We ran HSE06 on ZrZnGa₂ [P4/mmm] and found that its cell volume per atom is 17 Å³/atom.
We ran HSE06 on Al₄NPAs₂ [P4̄2m] and found that its cell volume per atom is 18 Å³/atom.
When PbTi₂O₅ [C2] is calculated with HSE06 (remark: without LO-TO splitting), the highest-frequency Γ mode without LO–TO splitting is 833 cm-1.
When HfNb₄ [C2/m] is calculated with PET-OMat-S (machine-learned potential), the cell volume per atom is 19 Å³/atom.
When YRuGa₅ [P4/mmm] is calculated with HSE06 (remark: without LO-TO splitting), the highest-frequency Γ mode without LO–TO splitting is 259 cm-1.
When beta-CuAlO₂ is calculated with PBEsol, the minimum optical phonon frequency ω_min at the Γ point (imaginary modes negative) is 67.13 cm-1.
We ran LDA on KGaAsH [P3m1] and found that its heat of formation is -0.4 eV/atom.
When Ba₄Cd₂BiAs₃ [Cm] is calculated with r²SCAN, the mean nearest-neighbour (NN) distance of bismuth for a coordination number of 2 is 3.111 Å and the mean nearest-neighbour (NN) distance of arsenic for a coordination number of 2 is 2.838 Å.
We ran r²SCAN on Hf₂As₃S [P4mm] and found that its room-temperature resistivity is 19 micro-ohm cm.
We ran r²SCAN on Ruddlesden-Popper Sr₂TiO₄ (+3% [100]/[001] shear strain) and found that its minimum optical phonon frequency ω_min at the Γ point (imaginary modes negative) is 117.0 cm-1, its average electronic part of the relative permittivity is 4.555 and its zero-frequency electronic refractive index (directional average) is 2.134. Experiment gives unstrained Sr2TiO4 (I4/mmm) an electronic permittivity of 4.5 (powder, infrared reflectivity fit).
We ran MS0 on LiRhSe₂ [R3̄m] and found that its CBM effective mass is 0.62 mₑ.
We ran PET-OMat-S+D3(BJ) (machine-learned potential) on Ga2AlP3 [I-4m2] (at 4.5 GPa) and found that its Tr(κL)/3 at room temperature is 48.79 W/(m·K), its κ_lat ⊥ c at room temperature is 52.66 W/(m·K) and its average κL at room temperature (isotopically pure) is 50.18 W/(m·K).
When hexagonal WSi₂ [P6₄22] is calculated with MS-PBEl (remark: doubtful: the gap is so narrow that the bands may be crossed or inverted), the calculated minimum direct band gap is 0.727 eV.
When PdAuNiSn₂ [P3m1] is calculated with PBEsol, the minimum optical phonon frequency ω_min at the Γ point (imaginary modes negative) is 61.20 cm-1.
When Ti₂Al [P6₃/mmc] is calculated with EAM (force field) (remark: without LO-TO splitting), the highest-frequency Γ mode without LO–TO splitting is 281 cm-1.
We ran HSE06 on Ba₂CaWO₆ [Fm3̄m] (remark: without LO-TO splitting) and found that its highest-frequency Γ mode without LO–TO splitting is 858 cm-1. As measured, it has a highest zone-centre phonon of 838 cm⁻¹ (powder, Raman).
We ran r²SCAN on La₂BCl [R3̄m] and found that its mean density of states in a window of roughly ±0.2 eV centred on EF is 0.851 states/eV per atom and its average Fermi velocity is 1.586 10⁵ m/s.
When Au [Fm3̄m] (+0.75% [111] uniaxial strain) is calculated with r²SCAN, the bulk resistivity × MFP, basal plane is 8.451 10⁻¹⁶ Ω m² and the c-axis resistivity scaling figure of merit (ρ0λ) is 8.525 10⁻¹⁶ Ω m².
When BaGa₂Ge₂ [I4/mmm] is calculated with PET-OMat-S (machine-learned potential), the minimum optical phonon frequency ω_min at the Γ point (imaginary modes negative) is 69.04 cm-1.
We ran SevenNet-l3i5 (machine-learned potential) on HfSn₂O₆ [P3̄1m] and found that its cell volume per atom is 12 Å³/atom.
When La₂Rh₃Pt [R3̄m] is calculated with PBEsol+DMFT, the largest screened d-shell local moment in the paramagnetic phase is 0.075 μ_B, the largest unscreened (instantaneous) d-shell local moment is 1.237 μ_B and the quasiparticle mass enhancement 1/Z is 1.103.
When InAl₃N₄ [P3m1] (4 GPa) is calculated with r²SCAN, the change in cell volume is -2.023 %.
When TeAsCl [P3m1] is calculated with r²SCAN+D3(BJ), the cell volume per atom is 27 Å³/atom.
We ran r²SCAN+D4 on Cu₃CdZn₂O₆ [P3m1] and found that its total magnetic moment per atom is 0.2 μ_B/atom.